DFT results

Within PBE+U, Mn₂NiO₄Rb₂ in C2/c is found to have a magnetic moment per atom of 0.0 μB/atom.

Within PET-MAD-S 1.6 (machine-learned potential), GaAl3B2N6 in P3m1 is found to have a lowest optical phonon frequency at Γ (imaginary shown as negative) of 103.7 cm^-1.

3R-MoS₂ (under 4 GPa pressure) was studied in GW (G0W0@PBE), where its theoretical smallest direct gap equals 2.234 eV.

Within r²SCAN+D3(BJ), Bi₂ClIO₂ in Pmn2₁ is found to have a calculated density of 7.425 g/cm³, a mean nearest-neighbor separation of 2.464 Å, a unit-cell edge length a of 3.885 Å, a b-axis lattice constant of 7.602 Å, a unit-cell edge length c of 9.273 Å and a mean O-site bond distance (CN = 3) of 2.232 Å.

Within PET-OMat-S (machine-learned potential), C₈Si₇Ti in P3m1 (-3% biaxial strain parallel to (0001)) is found to have a ΔE vs. the undeformed cell of 33.72 meV per atom and a mean in-plane normal stress in the tension-positive convention of -17.61 GPa.

TaWMoP3 in P-6m2 (P-6m2 order with 14% unlike pairs) was studied in DFT (PBEsol), where its calculated density equals 10.50 g/cm³, its mean nearest-neighbor separation equals 2.457 Å, its unit-cell edge length a equals 3.231 Å and its unit-cell edge length c equals 19.37 Å.

1T-Se₂Sn was studied in HSE03, where its theoretical smallest direct gap equals 1.329 eV. In the lab, it shows a smallest direct gap of 1.62 eV (optical measurement).

Within DFT (PBEsol), HfMoN₂ in P-6m2 is found to have an average volume per atom of 12 Å³ per atom.

O₆PbSn₂Sr in P-6m2 was studied in PET-OMat-S (machine-learned potential), where its average volume per atom equals 16 Å³ per atom.

δ1-MoN was studied in DFT (PBE), where its mean density of states in a window of roughly ±0.2 eV centred on E_F equals 0.559 states/eV per atom and its average Fermi velocity equals 6.159 10⁵ m/s.

Within MACE-MPA-0 (machine-learned potential), As₂MgSn in R3m (uniaxial [0001] strain of -1.5%) is found to have an average volume per atom of 28 Å³ per atom.

Within DFT-LDA, SiGe in P21/m is found to have a hole conductivity effective mass (directional harmonic mean) of 0.159 m_e.

GeNi₃PtSi₃ in Pm (+2.4% biaxial strain parallel to (001)) was studied in DFT (PBE), where its average volume per atom equals 14 Å³ per atom.

Within DFT-LDA, MoN₂Ti in P-6m2 (-0.8% biaxial strain parallel to (0001)) is found to have a theoretical band gap E_g of 0.0 eV.

C₅Hf₈ in R-3m was studied in r2SCAN meta-GGA, where its calculated density equals 12.53 g/cm³, its mean nearest-neighbor separation equals 2.267 Å, its unit-cell edge length a equals 6.543 Å, its unit-cell edge length c equals 15.95 Å and its average first-shell bond length around the Hf site equals 2.280 Å.

O₅Sn₄Zn in R-3m was studied in SevenNet-0 (machine-learned potential) (remark: without LO-TO splitting), where its highest-frequency Γ mode without LO–TO splitting equals 394 cm^-1.